Task: estimate the r²SCAN result for Na2HPO4 [P21] (-0.5% uniaxial strain along [010]).
Answer: volume 11.2 Å³/atom

Task: estimate the CHGNet 0.3.0 (machine-learned potential) result for a free-standing 2D crystal of In2GaSe2S (+1.5% uniaxial strain along a shortest lattice vector).
Answer: energy relative to the unstrained cell 0.371 meV/atom and uniaxial stress, positive in tension 0.178 N/m

Task: estimate the GGA-PBEsol result for In2GaAlSb4 [R3m, #160].
Answer: formation energy -0.07 eV/atom

Q: What does optB88-vdW give for WSSe [P-3m1] (+2.4% uniaxial strain along [1-100])?
A: The lowest optical phonon at the zone centre (negative if imaginary) is 21.34 cm⁻¹.

Q: What does WC give for rock salt InTe (at 4 GPa)?
A: The volume is 27.7 Å³/atom.
Experiment gives InTe (Fm-3m) at ambient pressure a volume of 29.22 Å³/atom (diffraction).

Task: estimate the GGA-PBE result for K2CaC2O6 [R-3m, #166] (-1.5% biaxial strain in the (0001) plane).
Answer: electron effective mass 0.73 m_e

Task: estimate the r2SCAN+rVV10 result for Pd3Ni5Si8 [Cm] (+3% uniaxial strain along [001]).
Answer: density of states within about 0.4 eV of the Fermi level 0.307 states/eV per atom

Task: estimate the GGA-PBEsol result for rock salt SnSe (remark: without LO-TO splitting).
Answer: highest zone-center phonon 39 cm-1